Calculated properties

- AlB2-type MgB₂ in P6/mmm, no. 191: HSE06 (remark: the same as without the splitting, since it is a metal in HSE06) highest phonon at Γ with LO-TO splitting 736 cm⁻¹
- Cs₂ZnSn₃Se₈ in P2₁2₁2₁, no. 19: PBEsol volume 32.0 Å³ per atom [lab value: volume = 32.44 Å³/atom (293 K, diffraction)]